DFT-PBEsol predicts that Ba₂InSbSe₅ [Cmc2₁] (+0.75% strain applied along the [001] axis) has a lattice parameter along the a axis of 4.272 Å, a unit-cell parameter b of 18.86 Å, a lattice constant c of 13.10 Å, a density of 5.704 g/cc, a ⟨d_NN⟩ of 2.774 Å and a smallest first-neighbour distance of indium of 2.557 Å. When Ba2InSbSe5 (Cmc21) is measured, a = 4.305, b = 18.968, c = 13.034 Å (153 K, X-ray diffraction, on the paper's own axes). When unstrained Ba2InSbSe5 (orthorhombic) is measured, the density is 5.65 g/cm³ (153 K, calculated from X-ray cell).

PBE+D4 gives alpha-MgH2 [P42/mnm] (at 4 GPa) an effective mass of electrons of 0.53 mₑ.

MACE-MPA-0 (machine-learned potential) gives InGa₄AlP₆ [P3m1] an elastic stiffness constant C44 of 33.96 GPa.

HSEsol predicts that Rb2MnF6 [Fm-3m] (-1.6% biaxial strain in the (111) plane) has a calculated band gap E_g of 5.56 eV.

DFT-PBE gives HfSnO₄ [P2₁2₁2] (remark: doubtful) a hole conductivity effective mass (directional harmonic mean) of 2.496 mₑ.

PBE+D3(BJ) gives InGaSeTe [Cm] ((100) biaxial strain, ε_∥ = +1.5%, ε_⊥ = 0) (remark: doubtful: the gap is so narrow that the bands may be crossed or inverted) a calculated minimum vertical band gap of 0.131 eV.

DFT-PBE gives V₇Os₆C₈ [P6/m] an E_f of 0.25 eV/atom.

SevenNet-0 (machine-learned potential) gives Sc3AlO6 [R3] a Hill shear modulus of 84.62 GPa, a VRH-averaged elastic modulus E of 219.7 GPa, an elastic stiffness constant C11 of 316.3 GPa, an elastic stiffness constant C12 of 148.9 GPa, an elastic stiffness constant C13 of 115.9 GPa and an elastic stiffness constant C33 of 255.4 GPa.

DFT-r2SCAN predicts that SiGe₅N₈ [Pm] ((001) biaxial strain, ε = +0.8%) has a mean atomic volume of 12.1 A^3/atom.

r2SCAN+rVV10 gives HfZr₂NbO₈ [R3̄m] (under an applied pressure of 5 GPa) (remark: doubtful) a DOS near E_F (about ±0.4 eV) of 0.320 states/eV per atom.

DFT-PBEsol gives WMn3Co4P4 [Pm] (+1.5% biaxial strain in the (100) plane) a net magnetization of 0.84 Bohr magnetons per atom.

DFT-PBEsol gives B2 PdCu (remark: without LO-TO splitting) a highest optical phonon frequency at Γ of 223 cm-1.

PW91 predicts that a 2D sheet of GeBi₂Te₄ has a calculated band gap E_g of 0.47 eV.

DFT-r2SCAN gives TiMoGeSi₃ [Amm2] an E_f of -0.32 eV/atom.

SevenNet-0 (machine-learned potential) predicts that Ta3SnS6 [P63/mcm] has a mean atomic volume of 21.7 A^3/atom.

DFT (LDA) gives MgZnO₂ [P3m1] a mean atomic volume of 11.5 A^3/atom.

PET-MAD-S 1.6 (machine-learned potential) predicts that WVCN [Pmm2] (under an applied pressure of 4 GPa) has a mean atomic volume of 9.5 A^3/atom.

GFN1-xTB (tight binding) gives GeSi3C4 [Pmm2] (-1% biaxial strain in the (001) plane) (remark: doubtful: it relaxed to a cell whose proportions differ from the given one's by over 8%) a DOS near E_F (about ±0.2 eV) of 0.254 states/eV per atom, a strain energy of 2.571 meV atom⁻¹ and an average in-plane stress (tensile positive) of -2.926 GPa.

DFT-PBE gives Pd₄Au₃Ag [C2/m] ((100) biaxial strain, ε = -1.5%) a mean atomic volume of 16.4 A^3/atom.

DFT-HSE06 predicts that In₃SbS₂Se₄ [Cm] has a calculated minimum vertical band gap of 1.173 eV.

PET-OMat-S (machine-learned potential) gives Sn₂GeSi [Cm] (+0.8% strain applied along the [100] axis) a mean atomic volume of 29.0 A^3/atom.

DFT-PBEsol gives rock-salt aluminum nitride (strained +3.6% in shear between [001] and [110]) a ⟨d_NN⟩ of 2.023 Å, a smallest first-neighbour distance of nitrogen of 2.023 Å and a longest N–neighbour distance in the first coordination sphere of 2.023 Å.

mBJ gives MgScGaO₄ [R3m] ((0001) biaxial strain, ε = -0.8%) a calculated band gap E_g of 5.41 eV.

DFT-PBE predicts that Ba2ZrSnO6 [P4/mmm] (+1.2% biaxial strain in the (001) plane) has a relative change in the (001) interplanar spacing of -0.666 %.

DFT-PBE gives hafnium silicate [F4̄3m] (same cell size and shape as GeSiO₄) (remark: doubtful) an average distance from the Hf site to its 4 nearest neighbors of 1.826 Å.

DFT-PBEsol gives AlB2-type scandium diboride (-1.5% strain along [11̄00], no Poisson relaxation) (remark: without LO-TO splitting) a highest optical phonon frequency at Γ of 821 cm-1.

DFT-PBEsol gives Ta₃NbC₄ [P2/c] an E_f of -0.69 eV/atom.

PBE+D3(BJ) gives NbWMo₂S₈ [Pmm2] (under an applied pressure of 6 GPa) a longest S–neighbour distance in the first coordination sphere of 2.420 Å and a volumetric strain of -7.757 %.

r2SCAN+D3(BJ) predicts that GaBP2 [R3m] (+1.6% biaxial strain in the (0001) plane) has an effective mass of electrons of 0.33 mₑ.

DFT-PBEsol predicts that fluorite-type PtSn₂ ((001) biaxial strain, ε_∥ = -2.4%, ε_⊥ = 0) (remark: without LO-TO splitting) has a highest optical phonon frequency at Γ of 162 cm-1.

MS2 gives hexagonal barium titanium sulfide [P6₃/mmc] (remark: doubtful: it includes the strain energy of another functional's geometry) an E_f of -1.85 eV/atom.

WC predicts that GeSiO4 [P63] (at 3 GPa) has a mean atomic volume of 15.7 A^3/atom.